When ZrMo2SnS8 (space group P2/m, No. 10) (at 4 GPa) is calculated with rev-vdW-DF2, the average DOS within approximately ±0.4 eV of the Fermi level is 0.328 states/eV per atom. We ran PBEsol+SOC on Rb2CuNiCl6 (space group P-3m1) (+2% biaxial strain in the (0001) plane) and found that its net spin moment is 0.30 μ_B/atom. Measurements on unstrained CuAlO2 (P63/mmc) find a volume of 9.99 Å³/atom (diffraction). We ran DFT-PBEsol on 2H delafossite cuprous aluminate (+0.8% uniaxial strain along [11-20]) and found that its volume per atom is 10.1 Å^3/atom. When Hf4MnFe3 (space group P4/mmm, No. 123) (at 2 GPa) is calculated with PBEsol+DMFT, the calculated E_gap is 0.00 eV. When LaLiCdAs2 (space group P3m1, No. 156) (-1.5% biaxial strain in the (0001) plane) is calculated with DSH, the calculated E_gap is 1.02 eV. When ferroelectric thiourea (CH4N2S) is calculated with PBEsol+D3(BJ) (remark: doubtful), the hole effective mass (harmonic mean over directions) is 1.599 m0. We ran DFT-HSE06 on FeCo3Ge (space group Cmcm, No. 63) (at 2 GPa) and found that its calculated E_gap is 0.00 eV. We ran optPBE-vdW on NpIn3 (space group Pm-3m, No. 221) and found that its volume per atom is 25.3 Å^3/atom. When V2Si (space group I4/mcm) is calculated with SG4, the volume per atom is 13.0 Å^3/atom. We ran r2SCAN+D3(BJ) on HfPt2Se6 (space group C2/m, No. 12) and found that its hole effective mass (harmonic mean over directions) is 0.648 m0 and its median optical transition energy is 2.957 eV. When Y4PtAl3 (space group Pmm2, No. 25) is calculated with DFT-r2SCAN, the volume per atom is 24.2 Å^3/atom. We ran DFT-HSE06 on AgSnBi (space group P-43m, No. 215) (remark: doubtful: it includes the strain energy of another functional's geometry) and found that its heat of formation is 0.11 eV/atom. In experiments on GeAsS3 (amorphous), the refractive index is 2.35 (at 632.8 nm, before light exposure, film under 100 nm thick, spectrophotometry). We ran r2SCAN+rVV10 on GeAsS3 (space group C2/m, No. 12) and found that its onset of the high-absorption region (α ≥ 10/μm) is 2.221 eV, its reflectivity at 589 nm is 36.76 %, its n(589 nm) is 4.073, its n(193 nm) is 1.542 and its Im(ñ) at 193 nm is 1.683. When Ba3ZnAs2O (space group P4/mmm, No. 123) (at 2 GPa) is calculated with DFT (LDA), the hole effective mass (harmonic mean over directions) is 0.231 m0. When CaNiSi2 (space group Cmmm, No. 65) is calculated with DFT-PBEsol, the calculated E_gap is 0.00 eV. We ran RPA@r2SCAN on Nb6NiAu (space group Pm-3) and found that its heat of formation is -0.06 eV/atom. When CsRbZnFeH6 (space group P3m1, No. 156) is calculated with DFT-HSE06, the heat of formation is -0.19 eV/atom. When LaNa3Te3 (space group R-3, No. 148) is calculated with DFT-PBEsol, the heat of formation is -1.10 eV/atom. When CeCu2Sn2 (space group I4/mmm, No. 139) is calculated with DFT-HSE06 (remark: doubtful: the cells may be in different spin or electronic states, so their differences needn't come from the stated change), the heat of formation is -0.66 eV/atom. We ran DFT-PBEsol on CrCo3 (space group Pmmm, No. 47) and found that its volume per atom is 10.2 Å^3/atom. When sodium hydrogen selenide (NaHSe) (space group P21/m, No. 11) (+0.75% shear strain between [001] and [010]) is calculated with DFT-HSE06, the calculated E_gap is 3.50 eV. When PdAg2Te (space group Cmcm, No. 63) is calculated with DFT-r2SCAN, the average DOS within approximately ±0.2 eV of the Fermi level is 0.111 states/eV per atom. We ran r2SCAN+D3(BJ) on C10H10O2S2 (space group C2/c, No. 15) and found that its hole effective mass (harmonic mean over directions) is 3.513 m0. We ran HSE06+D3(BJ) on C20H8S2 (space group P21/c, No. 14) (at 4.5 GPa) and found that its calculated smallest valence-to-conduction band gap at the same k-point is 2.510 eV.